r²SCAN run on monoclinic CoRuTe4 (P21/c) finished: elastic constant (C44) = 57.8 GPa, elastic constant (C55) = 51.8 GPa, elastic constant (C66) = 50.0 GPa, elastic constant (C15) = -11.1 GPa, elastic constant (C25) = -9.6 GPa, elastic constant (C35) = 16.2 GPa
r2SCAN+U run on rhombohedral Bi2ZnFeO6 (R3) finished: elastic constant (C15) = 1.2 GPa
r²SCAN run on tetragonal CeTiGe (I4/mmm) finished: elastic constant (C11) = 125 GPa, elastic constant (C12) = 57.4 GPa, elastic constant (C13) = 40.8 GPa, elastic constant (C33) = 131 GPa, elastic constant (C44) = 45.1 GPa, elastic constant (C66) = 81.1 GPa
r²SCAN run on Rh2Ga5 (C2/c) finished: elastic constant (C44) = 66.4 GPa, elastic constant (C55) = 71.6 GPa, elastic constant (C66) = 56.1 GPa, elastic constant (C15) = 12.0 GPa, elastic constant (C25) = 11.6 GPa, elastic constant (C35) = 44.9 GPa
r2SCAN+U run on eskolaite (chromium(III) oxide) finished: elastic constant (C11) = 371 GPa, elastic constant (C12) = 153 GPa, elastic constant (C13) = 173 GPa, elastic constant (C33) = 355 GPa, elastic constant (C44) = 157 GPa, elastic constant (C14) = -20.5 GPa [measured: C11 = 374 GPa (eskolaite, 298 K), C12 = 148 GPa (single crystal), C13 = 175 GPa (single crystal), C33 = 362 GPa (eskolaite, 298 K), C44 = 159 GPa (eskolaite, 298 K)]
r²SCAN run on NbNi12Ga3 (P4/mmm) finished: elastic constant (C11) = 298 GPa, elastic constant (C12) = 163 GPa, elastic constant (C13) = 172 GPa, elastic constant (C33) = 281 GPa, elastic constant (C44) = 134 GPa, elastic constant (C66) = 127 GPa
r2SCAN+rVV10 run on monoclinic palladium(II) nitrate (P21/c) finished: elastic constant (C11) = 33.8 GPa, elastic constant (C12) = 24.5 GPa, elastic constant (C13) = 21.4 GPa, elastic constant (C22) = 52.0 GPa, elastic constant (C23) = 47.4 GPa, elastic constant (C33) = 84.9 GPa
r2SCAN+rVV10 run on monoclinic C6H7IO3 (P21) finished: elastic constant (C44) = 3.8 GPa, elastic constant (C55) = 5.7 GPa, elastic constant (C66) = 7.1 GPa, elastic constant (C15) = 4.2 GPa, elastic constant (C25) = 0.9 GPa, elastic constant (C35) = -7.1 GPa
r²SCAN run on monoclinic MoRu5 (Cm) finished: elastic constant (C46) = -3.9 GPa
r²SCAN run on orthorhombic La12Si5Bi (Immm) finished: elastic constant (C44) = 18.4 GPa, elastic constant (C55) = 20.6 GPa, elastic constant (C66) = 22.4 GPa
r²SCAN run on orthorhombic BaCaMnS3 (Pnma) finished: elastic constant (C11) = 92.0 GPa, elastic constant (C12) = 30.1 GPa, elastic constant (C13) = 39.1 GPa, elastic constant (C22) = 87.4 GPa, elastic constant (C23) = 23.3 GPa, elastic constant (C33) = 88.3 GPa
r²SCAN run on tetragonal Ti4CoIr (P4/mmm) finished: elastic constant (C11) = 300 GPa, elastic constant (C12) = 88.8 GPa, elastic constant (C13) = 116 GPa, elastic constant (C33) = 239 GPa, elastic constant (C44) = 102 GPa, elastic constant (C66) = 87.3 GPa
r²SCAN run on rhombohedral Pd2PtBi4 (R-3m) finished: elastic constant (C11) = 117 GPa, elastic constant (C12) = 87.7 GPa, elastic constant (C13) = 77.7 GPa, elastic constant (C33) = 128 GPa, elastic constant (C44) = 23.9 GPa, elastic constant (C14) = -4.6 GPa
r2SCAN+U run on triclinic MnNb3(PO4)6 (P1) finished: elastic constant (C11) = 126 GPa, elastic constant (C12) = 32.0 GPa, elastic constant (C13) = 45.9 GPa, elastic constant (C22) = 125 GPa, elastic constant (C23) = 46.7 GPa, elastic constant (C33) = 69.3 GPa
r2SCAN+rVV10 run on monoclinic C10H12N4O (P2/c) finished: elastic constant (C44) = 6.8 GPa, elastic constant (C55) = 3.1 GPa, elastic constant (C66) = 16.4 GPa, elastic constant (C15) = 0.9 GPa, elastic constant (C25) = 1.1 GPa, elastic constant (C35) = -1.5 GPa
r²SCAN run on Li3ScRh2O6 (C2/m) finished: elastic constant (C44) = 38.8 GPa, elastic constant (C55) = 67.4 GPa, elastic constant (C66) = 68.0 GPa, elastic constant (C15) = 5.1 GPa, elastic constant (C25) = 13.2 GPa, elastic constant (C35) = 17.5 GPa